{"compound": "hexagonal TiVC2", "space_group": "P-6m2", "method": "GGA-PBEsol", "density [g/cm³]": 4.647, "mean distance to the nearest neighbour [Å]": 2.021, "lattice constant a [Å]": 3.501, "lattice constant c [Å]": 4.135, "mean distance from the V site to its 4 nearest neighbours [Å]": 2.033}
{"compound": "monoclinic Ga3AlSb3As", "space_group": "Cm", "method": "HSE06", "density [g/cm³]": 5.122, "mean distance to the nearest neighbour [Å]": 2.550, "lattice constant a [Å]": 8.531, "lattice constant b [Å]": 8.533, "lattice constant c [Å]": 7.381, "β of the conventional cell [°]": 125.3}
{"compound": "Ti5V3", "space_group": "P4/mmm", "method": "r²SCAN", "density [g/cm³]": 5.190, "mean distance to the nearest neighbour [Å]": 2.673, "lattice constant a [Å]": 3.148, "mean distance from the V site to its 8 nearest neighbours [Å]": 2.678}
{"compound": "Mg2Cd2TeS3", "space_group": "Pm", "method": "r²SCAN", "density [g/cm³]": 3.750, "mean distance to the nearest neighbour [Å]": 2.520, "lattice constant a [Å]": 6.987, "lattice constant b [Å]": 4.392, "lattice constant c [Å]": 7.593, "β of the conventional cell [°]": 109.1}
{"compound": "monoclinic MgZn3Se2Te2", "space_group": "Pm", "method": "HSE06", "density [g/cm³]": 4.881, "mean distance to the nearest neighbour [Å]": 2.531, "lattice constant a [Å]": 7.331, "lattice constant b [Å]": 4.242, "lattice constant c [Å]": 7.359, "β of the conventional cell [°]": 109.6}
{"compound": "trigonal Ga2AlAs3", "space_group": "P31m", "method": "r²SCAN", "density [g/cm³]": 4.748, "mean distance to the nearest neighbour [Å]": 2.453, "lattice constant a [Å]": 6.925, "lattice constant c [Å]": 6.589, "mean distance from the As site to its 4 nearest neighbours [Å]": 2.456}
{"compound": "monoclinic Hg2SnGeAs2P2", "space_group": "C2", "method": "r²SCAN", "density [g/cm³]": 6.582, "mean distance to the nearest neighbour [Å]": 2.455, "lattice constant a [Å]": 8.364, "lattice constant b [Å]": 11.54, "lattice constant c [Å]": 5.904, "β of the conventional cell [°]": 134.6}
{"compound": "tetragonal HfIr2Si2", "space_group": "I4/mmm", "method": "r²SCAN", "density [g/cm³]": 13.43, "mean distance to the nearest neighbour [Å]": 2.461, "lattice constant a [Å]": 3.956, "lattice constant c [Å]": 9.784, "mean distance from the Ir site to its 4 nearest neighbours [Å]": 2.373}
{"compound": "CoNi", "space_group": "R-3m", "method": "r²SCAN", "density [g/cm³]": 9.221, "mean distance to the nearest neighbour [Å]": 2.452, "lattice constant a [Å]": 2.452, "lattice constant c [Å]": 12.21, "mean distance from the Co site to its 12 nearest neighbours [Å]": 2.465}
{"compound": "tetragonal CaRhSi5", "space_group": "P4/mmm", "method": "GGA-PBEsol", "density [g/cm³]": 4.125, "mean distance to the nearest neighbour [Å]": 2.577, "lattice constant a [Å]": 4.148, "lattice constant c [Å]": 6.631, "mean distance from the Si site to its first shell of neighbours [Å]": 2.821}
{"compound": "Sn3Si6C", "space_group": "Cm", "method": "r²SCAN", "density [g/cm³]": 4.074, "mean distance to the nearest neighbour [Å]": 2.303, "lattice constant a [Å]": 13.16, "lattice constant b [Å]": 3.938, "lattice constant c [Å]": 9.698, "β of the conventional cell [°]": 119.5}
{"compound": "orthorhombic Al5PAs2Sb2", "space_group": "Imm2", "method": "r²SCAN", "density [g/cm³]": 3.745, "mean distance to the nearest neighbour [Å]": 2.471, "lattice constant a [Å]": 4.125, "lattice constant b [Å]": 20.60, "lattice constant c [Å]": 5.838, "mean distance from the Al site to its 4 nearest neighbours [Å]": 2.529}
{"compound": "NbVW2", "space_group": "Fm-3m", "method": "r²SCAN", "density [g/cm³]": 13.55, "mean distance to the nearest neighbour [Å]": 2.730, "lattice constant a [Å]": 6.306, "mean distance from the W site to its 8 nearest neighbours [Å]": 2.730}
{"compound": "monoclinic potassium cyanamide", "space_group": "C2/m", "method": "HSE06", "density [g/cm³]": 2.140, "mean distance to the nearest neighbour [Å]": 1.855, "lattice constant a [Å]": 5.797, "lattice constant b [Å]": 5.737, "lattice constant c [Å]": 5.848, "β of the conventional cell [°]": 109.4, "expt.": "a = 5.762, b = 5.669, c = 5.756 Å (X-ray diffraction, on the paper's own axes)"}
{"compound": "RbAu3S2", "space_group": "P-3m1", "method": "HSE06", "density [g/cm³]": 6.681, "mean distance to the nearest neighbour [Å]": 2.574, "lattice constant a [Å]": 6.255, "lattice constant c [Å]": 5.432}
{"compound": "tetragonal LuSc3Zn2In2", "space_group": "I4mm", "method": "r²SCAN", "density [g/cm³]": 6.661, "mean distance to the nearest neighbour [Å]": 2.943, "lattice constant a [Å]": 4.877, "lattice constant c [Å]": 14.05, "mean distance from Sc to its 13 nearest neighbours [Å]": 3.153, "mean distance from Lu to its 13 nearest neighbours [Å]": 3.178}
{"compound": "triclinic Ca4RuN4", "space_group": "P-1", "method": "r²SCAN", "density [g/cm³]": 3.858, "mean distance to the nearest neighbour [Å]": 2.132, "lattice constant a [Å]": 6.021, "lattice constant b [Å]": 6.036, "lattice constant c [Å]": 8.573, "mean distance from the Ru site to its 4 nearest neighbours [Å]": 1.966}
{"compound": "tetragonal AgHg2GaTe4", "space_group": "I-42m", "method": "r²SCAN", "density [g/cm³]": 6.841, "mean distance to the nearest neighbour [Å]": 2.714, "lattice constant a [Å]": 6.462, "lattice constant c [Å]": 12.66, "mean distance from the Hg site to its 4 nearest neighbours [Å]": 2.840}
{"compound": "Ti3PtZn2", "space_group": "P4mm", "method": "GGA-PBEsol", "density [g/cm³]": 8.547, "mean distance to the nearest neighbour [Å]": 2.677, "lattice constant a [Å]": 3.210, "lattice constant c [Å]": 8.853, "mean distance from the Pt site to its 14 nearest neighbours [Å]": 2.849}
{"compound": "cubic KRbAgRhF6", "space_group": "F-43m", "method": "r²SCAN", "density [g/cm³]": 4.631, "mean distance to the nearest neighbour [Å]": 2.238, "lattice constant a [Å]": 8.638, "mean distance from Rb to its 12 nearest neighbours [Å]": 3.059, "mean distance from K to its 12 nearest neighbours [Å]": 3.059}
{"compound": "In5Ga3Sb8", "space_group": "I-4m2", "method": "r²SCAN", "density [g/cm³]": 5.555, "mean distance to the nearest neighbour [Å]": 2.728, "lattice constant a [Å]": 9.043, "lattice constant c [Å]": 12.85, "mean distance from In to its 4 nearest neighbours [Å]": 2.821, "mean distance from Ga to its 4 nearest neighbours [Å]": 2.697}
{"compound": "orthorhombic Ta2WVC4", "space_group": "Pmm2", "method": "GGA-PBEsol", "density [g/cm³]": 12.72, "mean distance to the nearest neighbour [Å]": 2.174, "lattice constant a [Å]": 2.950, "lattice constant b [Å]": 5.609, "lattice constant c [Å]": 5.084, "mean distance from the W site to its 6 nearest neighbours [Å]": 2.181}
{"compound": "monoclinic Ga3In2P4Sb", "space_group": "Cm", "method": "r²SCAN", "density [g/cm³]": 4.759, "mean distance to the nearest neighbour [Å]": 2.427, "lattice constant a [Å]": 13.40, "lattice constant b [Å]": 4.077, "lattice constant c [Å]": 9.983, "β of the conventional cell [°]": 118.9}
{"compound": "rhombohedral Nb2W3Al", "space_group": "R-3m", "method": "r²SCAN", "density [g/cm³]": 12.51, "mean distance to the nearest neighbour [Å]": 2.750, "lattice constant a [Å]": 5.179, "lattice constant c [Å]": 13.10, "mean distance from the W site to its 6 nearest neighbours [Å]": 2.608}